{"compound": "Cd₂SeTe", "space_group": "R3m", "system": "Al replacing Cd (Al_{Cd}) (next to 3 Se and 1 Te), 1 in 14", "method": "GGA-PBE", "unit-cell parameter a [Å]": 4.536, "unit cell dimension c [Å]": 22.10, "⟨dNN⟩ (dopant site, 4-fold coordination) [Å]": 2.543, "ΔV/V (per-atom volumes) [%]": -0.309}
{"compound": "alpha-Ge₃N₄", "system": "neutral N vacancy (V_{N}) (site 2 of 4), 28-atom cell, N-rich", "method": "PET-OMat-S+D3(BJ) (machine-learned potential)", "E_form [eV]": 2.62}
{"compound": "Cu₂SrSb₂", "space_group": "P4/nmm", "method": "r²SCAN", "atomic volume [A^3/atom]": 22.4}
{"compound": "TaTi3Si4", "space_group": "Pmmm", "system": "As substituting for Si (site 2 of 2), 25% As", "method": "GGA-PBE", "D(E) averaged from about 0.4 eV below to about 0.4 eV above EF [states/eV per atom]": 0.551}
{"compound": "Pb3S2Se", "space_group": "I4/mmm", "system": "(110) surface, 12.2 Å film", "method": "PET-OMAD-S (machine-learned potential)", "specific surface energy [J/m^2]": 0.20}
{"compound": "NiPd", "space_group": "P6̄m2", "method": "GGA-PBE", "D(E) averaged from about 0.2 eV below to about 0.2 eV above EF [states/eV per atom]": 2.026, "Fermi-surface average of vF [10⁵ m/s]": 1.961, "near-EF spin polarization [%]": -84.04, "maximum spin magnetic moment on a single atom [μB]": 0.906, "Hill shear modulus [GPa]": 50.43, "E_Hill [GPa]": 137.8}
{"compound": "tetragonal SnBaF₄", "method": "SCAN", "theoretical Eg (direct) [eV]": 3.941}
{"compound": "(110)-oriented Al₂AgCo surface", "space_group": "P4/mmm", "system": "8.1 Å film", "method": "GGA-PBEsol", "vacuum work function [eV]": 4.79}
{"compound": "hexagonal Lu₂O₃", "method": "GGA-PBEsol", "atomic volume [A^3/atom]": 12.6, "experiment": "Lu2O3 (I213): volume = 14.02 Å³/atom (diffraction)"}
{"compound": "Ga2SeS", "space_group": "R3m", "system": "sheet, 2 layers", "method": "HSE06@PBE", "theoretical Eg (direct) [eV]": 2.551}
{"compound": "PbCdTe2", "space_group": "R-3m", "method": "GGA-PBEsol", "theoretical occupied-unoccupied gap [eV]": 0.000}
{"compound": "GaCuBaP₂", "space_group": "I4̄m2", "method": "GGA-PBE", "unit-cell parameter a [Å]": 3.967, "unit cell dimension c [Å]": 13.29}